Computed values

formula & space group & case & theory & remark & result & measured \\
\hline
In3SnBi & P21/m, No. 11 & - & r²SCAN & - & minimum optical phonon frequency ω_min at the Γ point (imaginary modes negative) 11.77 cm-1 & - \\
BaZnO2 & P3121 & -2.4% biaxial strain in the (10-10) plane & HSE & - & calculated electronic band gap 4.05 eV & - \\
Mn3HgS2Se2 & R3m & - & SevenNet-0 (machine-learned potential) & - & formation energy per atom -0.35 eV per atom & - \\
V2FePt5 & P-4m2, No. 115 & - & DFT-LDA & doubtful: it includes the strain energy of another functional's geometry & formation energy per atom -0.41 eV per atom & - \\
barium orthostannate & Fddd, No. 70 & - & DFT-LDA & doubtful: it includes the strain energy of another functional's geometry & formation energy per atom -2.59 eV per atom & - \\
TaMnIr6 & P4/mmm & - & MACE-MPA-0 (machine-learned potential) & - & elastic constant C44 230.3 GPa; νH 0.253; speed of sound (longitudinal, polycrystalline) 5.499 km s⁻¹; polycrystalline shear wave velocity 3.162 km s⁻¹; Debye temperature (elastic) 426.5 K & - \\
Fe6CoPt2Mn & P4mm, No. 99 & - & SevenNet-0 (machine-learned potential) & - & volume 12.4 Å^3/atom & - \\
HfNbCoSi2 & C2/m, No. 12 & under biaxial strain of +3% in the (010) plane & PET-OMat-S (machine-learned potential) & - & ΔE vs. the undeformed cell 18.37 meV atom⁻¹; average in-plane stress (tensile positive) 6.642 GPa & - \\
Sn6Ge5Pb & P3m1, No. 156 & - & GGA-PBEsol & - & volume 30.0 Å^3/atom & - \\
Fe5PtCoNi3 & P4mm & +1.6% biaxial strain in the (001) plane & PBEsol+SOC & - & net spin moment 1.72 Bohr magnetons per atom & - \\
C6H12N2O8 & P-1, No. 2 & - & rVV10 & - & volume 8.8 Å^3/atom & volume 8.99 Å³/atom (120 K, diffraction) \\
HgCd6S7 & R3m & - & GGA-PBEsol & - & calculated minimum direct band gap 0.596 eV & - \\
MnCu4S5 & I-4 & - & BEEF-vdW & - & volume 18.2 Å^3/atom & - \\
rock-salt zinc(II) sulfide & Fm-3m, No. 225 & under biaxial strain of -0.8% in the (001) plane & HSE & - & calculated electronic band gap 0.66 eV & unstrained ZnS (phase not stated): band gap 3.6 eV (300 K) \\
FeAu2In & Pmmm, No. 47 & uniaxial strain ε = +3% along [100] & HSE03 & - & N(E) within ~0.4 eV of EF 0.338 states/eV per atom; max. atomic spin moment ms 3.397 μB; ΔE vs. the undeformed cell 0.814 meV atom⁻¹; uniaxial stress σ (positive in tension) 0.947 GPa & - \\
HgGeSe & C2/m, No. 12 & - & AM05 & doubtful: it includes the strain energy of another functional's geometry & formation energy per atom -0.09 eV per atom & - \\